formula & space group & case & method & calculated bandgap energy [eV] & lab value \\
\hline
Mg$_{4}$LaAg & P4/mmm, tetragonal & - & DFT-HSE06 & 0.00 & - \\
Nb$_{3}$RuCN$_{3}$ & Pm, monoclinic & lattice parameters set to Mo$_{3}$RuCN$_{3}$ values & DFT-HSE06 & 0.00 & - \\
CdGaBiTe & R3m & - & DFT (LDA) & 0.00 & - \\
BaSiN$_{2}$ & I$\bar{4}$2d, tetragonal & biaxial ε$_{∥}$ = +2.4%, (110) plane & RS-DDH & 3.48 & unstrained BaSiN2 (Cmce): optical gap 4.1 eV (roughly, at an unstated temperature) \\
Zr$_{6}$PtPd & Pm$\bar{3}$, cubic & - & DFT-HSE06 & 0.00 & - \\
ScAlN$_{2}$ & P4/mmm, tetragonal & biaxial ε$_{∥}$ = +1.2%, (001) plane & DFT-HSE06 & 1.84 & - \\
Pt$_{2}$Pd$_{2}$Mg & Immm, orthorhombic & - & r²SCAN-L & 0.00 & - \\
ZrSbSe & Immm, orthorhombic & - & DFT-HSE06 & 0.00 & - \\
LaYNb$_{2}$O$_{8}$ & I$\bar{4}$, tetragonal & - & r²SCAN+D3(BJ)-ATM & 4.46 & - \\
AuAlS$_{2}$ & Pccm, orthorhombic & - & DD-r²SCANH & 2.51 & - \\
Ta$_{2}$Ti$_{2}$VN$_{5}$ & P$\bar{6}$m2, hexagonal & - & HISS & 0.00 & - \\
La$_{4}$SeS$_{3}$F$_{4}$ & Fmm2, orthorhombic & - & DD-r²SCANH+SOC & 2.95 & - \\
AlGe2Sb & I-42d & - & HISS & 1.08 & - \\
CsAcTeSe & R3m, rhombohedral & - & LAK & 2.45 & - \\
1T-VSe$_{2}$ & P$\bar{3}$m1, trigonal & - & HSE06+D3(BJ) & 0.00 & - \\
AgCuAl2Te4 & I-42m & - & DFT-HSE06 & 1.47 & - \\